How well do first-principles methods describe Cs2UO2Cl4 (C2/m)?

Volume. Measurements give 29.24 Å³/atom (diffraction), 28.39 Å³/atom (20 K, diffraction) and 28.58 Å³/atom (100 K, diffraction). Calculations give 29.72 Å³/atom with DFT (r2SCAN), 28.32 Å³/atom with r²SCAN+rVV10, 29.31 Å³/atom with PET-OMat-S+D3(BJ) (machine-learned potential), 29.12 Å³/atom with r²SCAN+D4, 26.44 Å³/atom with LDA+U, 29.63 Å³/atom with r²SCAN+SOC, 29.5 Å³/atom with SevenNet-0+D3(BJ) (machine-learned potential), 31.56 Å³/atom with MACE-MPA-0 (machine-learned potential) and 28.64 Å³/atom with DFT (PBEsol).

Highest zone-center phonon (calculated without LO-TO splitting). Experiment gives 922 cm⁻¹ (infrared spectroscopy). Calculations give 910 cm⁻¹ with DFT (r2SCAN), 884.6 cm⁻¹ with DFT (PBEsol), 909.6 cm⁻¹ with r²SCAN+D4 and 906 cm⁻¹ with r²SCAN+rVV10.